{"formula": "MoRu2Co", "sg": "P-6m2", "xc": "LAK", "net spin moment [μB per atom]": 0.59}
{"formula": "cubic MgCr2Te4", "sg": "Fd-3m", "case": "at p = 5 GPa", "xc": "r²SCAN+rVV10", "net spin moment [μB per atom]": 0.86}
{"formula": "tetragonal BaNbMnBi2", "sg": "I-4m2", "xc": "PBE", "net spin moment [μB per atom]": 0.41}
{"formula": "rhombohedral LiFe2CuO6", "sg": "R32", "xc": "PBE", "remark": "not the ground state", "net spin moment [μB per atom]": 0.60}
{"formula": "hexagonal Mn3Fe3GaBi", "sg": "P-6m2", "case": "under uniaxial strain of -2% in the [0001] direction", "xc": "PBE", "net spin moment [μB per atom]": 1.42}
{"formula": "orthorhombic CaGeCrO4", "sg": "Pnma", "xc": "r2SCAN", "net spin moment [μB per atom]": 0.00}
{"formula": "cubic MnCoAgSn", "sg": "F-43m", "case": "under uniaxial strain of +0.8% in the [111] direction", "xc": "PBEsol", "net spin moment [μB per atom]": 1.06}
{"formula": "Pt2NiCu3", "sg": "P-3m1", "xc": "r2SCAN", "net spin moment [μB per atom]": 0.22}
{"formula": "cubic NbMn2Al", "sg": "Fm-3m", "case": "+1% (001) biaxial strain, out-of-plane dimension fixed", "xc": "PBEsol", "net spin moment [μB per atom]": 0.50}
{"formula": "tetragonal Sr2TiRuO6", "sg": "P4/mbm", "xc": "r2SCAN", "net spin moment [μB per atom]": 0.20}
{"formula": "cubic Co (cobalt)", "sg": "Fm-3m", "xc": "WC", "net spin moment [μB per atom]": 1.58, "observed": "saturation moment per atom 1.7 μB (fcc, bulk phase value)"}
{"formula": "orthorhombic Ni3Ag", "sg": "Cmmm", "xc": "LDA", "net spin moment [μB per atom]": 0.35}
{"formula": "rhombohedral PtCo3SiS2", "sg": "R-3m", "xc": "RPBE", "net spin moment [μB per atom]": 0.39}
{"formula": "FeTaP2I2", "sg": "P-6m2", "xc": "PBE+D3(BJ)", "net spin moment [μB per atom]": 0.21}
{"formula": "orthorhombic ZrCr3N4", "sg": "Cmmm", "case": "at p = 9 GPa", "xc": "PBE", "net spin moment [μB per atom]": 0.99}
{"formula": "tetragonal CrMoO6", "sg": "P4/mmm", "case": "at p = 5 GPa", "xc": "PBE+U", "net spin moment [μB per atom]": 0.00}
{"formula": "orthorhombic CoAuC2", "sg": "Amm2", "xc": "PBE", "net spin moment [μB per atom]": 0.40}
{"formula": "cubic perovskite europium titanate", "case": "at p = 9 GPa", "xc": "PBEsol", "net spin moment [μB per atom]": 1.36, "observed": "EuTiO3 (perovskite, slightly tetragonal at low temperature, I4/mcm) at ambient pressure: saturation moment per atom 1.346 μB (powder, SQUID magnetometry)"}
{"formula": "orthorhombic TaTi2Co6", "sg": "C222", "xc": "r2SCAN", "net spin moment [μB per atom]": 0.57}
{"formula": "trigonal HgCo5O6", "sg": "P3m1", "case": "at p = 8 GPa", "xc": "r2SCAN", "net spin moment [μB per atom]": 1.26}
{"formula": "Ce2BiO2", "sg": "I4/mmm", "case": "-3% biaxial strain in the (100) plane", "xc": "PBEsol", "net spin moment [μB per atom]": 0.21}
{"formula": "orthorhombic VS2 (vanadium disulfide)", "sg": "Pnnm", "xc": "r2SCAN", "net spin moment [μB per atom]": 0.34}
{"formula": "MnFeOS", "sg": "R3m", "xc": "LDA", "net spin moment [μB per atom]": 1.86}
{"formula": "ZrVP2Cl2", "case": "two-dimensional (2D) nanosheet", "xc": "revPBE", "net spin moment [μB per atom]": 0.16}
{"formula": "B2 TiAu", "xc": "PBEsol", "net spin moment [μB per atom]": 0.36}
{"formula": "hexagonal MnWSn", "sg": "P63/mmc", "xc": "PBE", "net spin moment [μB per atom]": 0.70}
{"formula": "orthorhombic GdAuCu4Zn", "sg": "Pnma", "xc": "PBE+U", "net spin moment [μB per atom]": 0.00}
{"formula": "cubic MnS2 (manganese disulfide)", "sg": "Fd-3m", "case": "under uniaxial strain of -0.75% in the [111] direction", "xc": "PBE", "net spin moment [μB per atom]": 0.96}
{"formula": "orthorhombic Mn2AlGa2", "sg": "Cmmm", "xc": "PBE", "net spin moment [μB per atom]": 1.08}
{"formula": "MnSiS3", "case": "two-dimensional (2D) nanosheet, keeping the ZnSiS3 lattice", "xc": "rev-vdW-DF2", "net spin moment [μB per atom]": 0.54}
{"formula": "rhombohedral Fe3GaBi", "sg": "R-3m", "xc": "PBEsol", "net spin moment [μB per atom]": 1.26}
{"formula": "orthorhombic MnFe2Pd4Pt5", "sg": "Pmm2", "case": "uniaxial ε_[010] = +2%, ε_⊥ = 0", "xc": "PBEsol", "net spin moment [μB per atom]": 1.09}